Simulation summary

rhombohedral InSb₃SeTe₅ (No. 160) | rVV10 (remark: without LO-TO splitting) | highest phonon wavenumber at q = 0 (without LO–TO splitting): 162 cm^-1
Ti8Si5C (I-4) | PET-OMat-S (machine-learned potential) | lowest zone-center optical phonon frequency (negative if imaginary): 97.43 cm^-1
PtRh3 (Cmmm) | HSEsol | calculated band gap E_g: 0.0 eV
Ga2S3 (Imm2) | r2SCAN | mean atomic volume: 22 Å^3/atom [experiment: Ga2S3 (Cc): volume = 21.34 Å³/atom (294 K, diffraction)]
half-Heusler MgAuSn | PBEsol | density of states within about 0.2 eV of the Fermi energy: 0.343 states/eV per atom | Fermi velocity averaged over the Fermi surface: 10.01 10⁵ m/s | Drude plasma energy ħω_p averaged over directions: 6.613 eV | ⟨ρλ⟩ (orientational average): 12.10 10⁻¹⁶ Ω m²
orthorhombic ordered RbBr₀.₇₅I₀.₂₅ (No. 65) | HSE06 (remark: doubtful) | hole effective mass m_h* harmonically averaged over directions: 1.885 mₑ
orthorhombic ZnCd₃SSe₂Te (No. 38) | Stillinger-Weber (force field) | v_t (polycrystal): 2.299 km/s | Debye temperature from elastic constants: 254.4 K
SrCa2SSe2 (Immm), -3.6% biaxial strain in the (001) plane | PET-MAD-S 1.6 (machine-learned potential) | strain energy per atom: 23.99 meV/atom | ⟨σ_∥⟩ (tension positive): -4.217 GPa
cubic hafnium oxide (No. 205), at the lattice parameters of PtO₂ | rSCAN | calculated band gap E_g: 4.2 eV [experiment: unstrained HfO2 (monoclinic, P21/c): band gap = 5.8 eV]
tetragonal WAu₂Ag (No. 123) | HSE06 | second-order elastic constant C13: 139.3 GPa | second-order elastic constant C33: 194.9 GPa | second-order elastic constant C44: 59.50 GPa | Poisson's ratio (Voigt–Reuss–Hill average): 0.364 | polycrystalline longitudinal sound velocity: 3.675 km/s | v_t (polycrystal): 1.698 km/s
HfZr2Au (P4/mmm) | PBEsol | ΔE_f: -0.3 eV/atom
cubic MgLaYAl (No. 216) | SCAN | calculated band gap E_g: 0.0 eV
monoclinic Cd₂Hg₂SSe₂Te (No. 5) | Stillinger-Weber (force field) | v_t (polycrystal): 1.857 km/s | Debye temperature from elastic constants: 202.2 K
orthorhombic Na₂GeBr₄ (No. 65) | MS1 (remark: doubtful) | hole effective mass m_h* harmonically averaged over directions: 1.725 mₑ
tetragonal YRe₂Ga₂C (No. 123), at the lattice parameters of YMn₂Ga₂C | WC | density of states within about 0.2 eV of the Fermi energy: 0.440 states/eV per atom
hexagonal SrPtO₃ (No. 186) | PBEsol+U | calculated lowest direct bandgap: 1.944 eV